Within PBEsol, NbVCrAl (space group Ama2) is found to have a ΔHf of -0.08 eV atom⁻¹.
Within PBEsol+DMFT, BaLa₂Co (space group R3m) is found to have a largest long-lived d-shell local moment in the paramagnetic state of 0.000 Bohr magnetons, a max. d-shell μ_inst of 1.384 Bohr magnetons and a mass enhancement m*/m of 1.028.
AgCu₂I₂Br₂ (space group P4̄2m) (2:2 superlattice) was studied in GFN1-xTB (tight binding), where its mean atomic volume equals 31.2 Å³ per atom.
TiTaRuNi3 (space group R3m) was studied in PBEsol, where its ΔHf equals -0.29 eV atom⁻¹.
Zn₂Pb₂PBi₂Sb (space group P1) was studied in PBEsol+D3, where its calculated bandgap energy equals 0.00 eV.
Within r2SCAN, tin antimonide (SnSb) (space group Pmna) (2:2 superlattice) is found to have a mean atomic volume of 28.4 Å³ per atom. Measurements on SnSb (Fm-3m) find a volume of 28.79 Å³/atom (diffraction).
Within r2SCAN, TaZrInAl (space group P4mm) is found to have a DOS within ~0.4 eV of EF of 0.470 states/eV per atom.
TiNi2Pt2 (space group P2/m) (1 + 1 superlattice) was studied in EAM (force field), where its Voigt–Reuss–Hill shear modulus equals 52.90 GPa, its Young's modulus (Voigt–Reuss–Hill average) equals 145.2 GPa, its Poisson's ratio (Voigt–Reuss–Hill average) equals 0.373, its longitudinal acoustic velocity (polycrystalline average) equals 4.372 km s⁻¹, its S-wave velocity of the polycrystalline material equals 1.969 km s⁻¹ and its Debye temperature ΘD from the average sound velocity equals 277.5 K.
Within HSE06, SrAgBiS3 (space group P21/m) is found to have a ΔHf of -0.91 eV atom⁻¹.
Within WC, TaMnNi₂ (space group I4/mmm) is found to have a DOS within ~0.4 eV of EF of 0.784 states/eV per atom, a spin polarization near the Fermi level of -27.62 % and a highest spin magnetic moment among all atomic sites of 2.242 Bohr magnetons.
Within r2SCAN, BaSrZn4Bi4 (space group P4/mmm) (1 + 1 superlattice) is found to have a calculated density of 7.872 g/cm³, a mean nearest-neighbour distance of 2.883 angstrom, a unit-cell edge length a of 5.059 angstrom, a cell parameter along the c axis of 10.90 angstrom, an average distance from Ba to its 16 nearest neighbors of 3.764 angstrom and an average distance from Sr to its 16 nearest neighbors of 3.729 angstrom.
Within PBEsol, FeNiGe₂ (space group P6/mmm) (2:2 superlattice) is found to have a calculated bandgap energy of 0.00 eV.